{"formula": "Pt-covered Ru(0001) under a strain of −0.2% at 190 °C", "xc": "VASP (RPBE)", "d-band centroid [eV]": -2.47, "lowest ΔE for place exchange with the second layer [eV]": 0.60, "energy change upon adsorption of CO [eV]": -1.10, "metal–adsorbate stretching frequency of CO adsorbed atop [1/cm]": 475, "wavenumber of the C–O stretching vibration of CO adsorbed atop [1/cm]": 2078}
{"formula": "Ir3Zn", "sg": "P-6m2", "xc": "r2SCAN meta-GGA", "cell volume per atom [Å^3/atom]": 14.0}
{"formula": "BaLi2PbS4", "sg": "I-42m", "xc": "r²SCAN+rVV10", "heat of formation [eV atom⁻¹]": -1.30}
{"formula": "BaSi2O5", "sg": "Pmn21", "xc": "r²SCAN+rVV10", "D_calc [g/cm3]": 3.81, "cohesive energy of the solid [eV atom⁻¹]": 6.48, "measured": "BaSi2O5 (orthorhombic, Pnma): density 3.7 g/cm³ (298 K)"}
{"formula": "BeLiN5Si3", "sg": "P21", "xc": "r2SCAN meta-GGA", "cell volume per atom [Å^3/atom]": 9.0}
{"formula": "GaAs region 0.7 µm thick with a doping level of 1 × 10¹⁵ cm⁻³", "xc": "DFT (PBEsol)", "mixing enthalpy ΔH_mix relative to the binaries [meV per atom]": 0.0}
{"formula": "Al7Cu3Ni", "sg": "R3m", "xc": "r2SCAN meta-GGA", "heat of formation [eV atom⁻¹]": -0.30}
{"formula": "Ge, doped with 10^17.5 cm⁻³ Ga, grown at 600 °C", "xc": "VASP (PBEsol)", "remark": "an upper limit", "log10 of the compensating charge density in cm⁻³": 12}
{"formula": "B3Cl7N3Na7", "sg": "Pmm2", "xc": "r2SCAN meta-GGA", "D_calc [g/cm3]": 2.10, "energy above the convex hull of competing phases [meV per atom]": 33, "cohesive energy of the solid [eV atom⁻¹]": 4.33}
{"formula": "InBO2", "sg": "Cmc21", "xc": "r²SCAN+rVV10", "heat of formation [eV atom⁻¹]": -1.89}
{"formula": "Al2Fe", "sg": "Fm-3m", "xc": "r2SCAN meta-GGA", "net magnetic moment μ [μB per atom]": 0.00}
{"formula": "BaNiO5Tm2", "sg": "P4/mbm", "xc": "r2SCAN meta-GGA", "heat of formation [eV atom⁻¹]": -3.13}
{"formula": "K3OCl", "sg": "Pnma", "xc": "r²SCAN+rVV10", "D_calc [g/cm3]": 2.14, "energy above the convex hull of competing phases [meV per atom]": 24, "cohesive energy of the solid [eV atom⁻¹]": 3.01}
{"formula": "Ba5Pd4As4", "sg": "Immm", "xc": "r2SCAN meta-GGA", "heat of formation [eV atom⁻¹]": -1.07}
{"formula": "CsGePt2", "sg": "R-3m", "xc": "DFT (PBE)", "calculated band gap E_g [eV]": 0.00}
{"formula": "B2PrPt6", "sg": "P6/mmm", "xc": "r2SCAN meta-GGA", "cell volume per atom [Å^3/atom]": 16.6}
{"formula": "BF(N1CC1)2 in a process run at 400 °C", "xc": "B3LYP-D3(BJ) saddle energies with OrbMol vibrations in transition-state theory and a hole-coating simulation", "log10 of the precursor exposure needed to coat the hole, in Pa·s": 4.69, "log10 of the coated area fraction on the slower surface": -0.60}
{"formula": "Br3CdCs", "sg": "P63/mmc", "case": "H(i)", "xc": "the study of a defect (r²SCAN+rVV10, against HSE06's band edges)", "defect formation energy (DFE) with E_F at the center of the band gap, under defect-favoring growth conditions [eV]": 2.04}
{"formula": "Cl4Cs2Pd", "sg": "P4/mmm", "xc": "r²SCAN+rVV10", "D_calc [g/cm3]": 3.39, "energy above the convex hull of competing phases [meV per atom]": 8, "cohesive energy of the solid [eV atom⁻¹]": 3.30, "measured": "density 3.39 g/cm³ (tetragonal)"}
{"formula": "RaNi2As2", "sg": "I4/mmm", "xc": "r2SCAN meta-GGA", "net magnetic moment μ [μB per atom]": 0.00}
{"formula": "Nb", "sg": "Im-3m", "case": "(110) surface", "xc": "DFT (PBE)", "E_vac − E_F [eV]": 4.50, "measured": "work function 4.63 eV ((110) face)"}
{"formula": "AcCa2Ge4Mg4(011) slab", "sg": "Immm", "xc": "r2SCAN meta-GGA", "surface energy γ [J m-2]": 0.69}
{"formula": "Al-doped 4H-SiC (N_Al = 10^19.5 cm⁻³, T_growth = 1970 °C, anion share = 1)", "xc": "Our DFT code (r²SCAN)", "log10 of the p-type carrier density in 1/cm³": 18.75, "log10 of the compensating charge density in cm⁻³": 13.85, "log10 of the solid solubility limit in atoms/cm³": 20.44, "dopant chemical potential relative to saturation [eV]": -0.864}
{"formula": "NpPd2Si2", "sg": "I4/mmm", "xc": "r2SCAN meta-GGA", "cell volume per atom [Å^3/atom]": 17.4}
{"formula": "TbAlCH", "sg": "R-3m", "xc": "r2SCAN meta-GGA", "heat of formation [eV atom⁻¹]": -0.57}
{"formula": "Pd3Sn overlayer on Rh(111) (+1.5% strain, 170 °C)", "xc": "Our DFT code (PBE)", "lowest ΔE for place exchange with the second layer [eV]": 0.53, "metal–adsorbate stretching frequency of CO adsorbed atop [1/cm]": 418, "adsorbate desorption temperature [K]": 381, "fractional surface coverage (θ) of CO [ML]": 0.47}
{"formula": "Ag on Ag(100), at 210 K and 0.001 ML/s", "xc": "VASP (PBE)", "terrace migration energy E_m [eV]": 0.447, "activation energy for step descent [eV]": 0.585, "log10(island count per cm2)": 12.62, "uncoated seed fraction at a nominal thickness of 1 ML [%]": 31.6, "fraction of atoms exchanged into the seed layer [%]": 0.0}
{"formula": "Cs2NbTe8Zr11", "sg": "Pmma", "xc": "r2SCAN meta-GGA", "D_calc [g/cm3]": 5.87, "energy above the convex hull of competing phases [meV per atom]": -12, "cohesive energy of the solid [eV atom⁻¹]": 4.90, "density of states at the Fermi energy [per eV per atom]": 0.51}
{"formula": "B1 NZr(100) slab", "xc": "r2SCAN meta-GGA", "E_vac − E_F [eV]": 2.10, "measured": "NZr (Fm-3m): work function 3.9 eV"}
{"formula": "AlSb, doped with 10^17.6 cm⁻³ Zn, grown at 400 °C with anion share 0.27 and 10^−1 bar of hydrogen, annealed at 400 °C", "xc": "VASP (PBEsol with hybrid band edges)", "log10 of the p-type carrier density in 1/cm³": 17.52, "log10 of the compensating charge density in cm⁻³": 12.35, "dopant chemical potential relative to saturation [eV]": -0.215}
{"formula": "C2IPSc4", "sg": "P-6m2", "xc": "a learned potential, on slabs that it relaxed and DFT didn't", "Wulff area fraction of the main facet family from slabs relaxed with a machine-learning potential but not with DFT [%]": 66, "equilibrium crystal shape (ECS) elongation from MLFF-relaxed slabs without DFT relaxation": 1, "ECS sphericity from MLFF-relaxed slabs without DFT relaxation": 0.69}
{"formula": "Ba4ZnO2N2", "sg": "I4/mmm", "xc": "r²SCAN+rVV10", "heat of formation [eV atom⁻¹]": -1.61}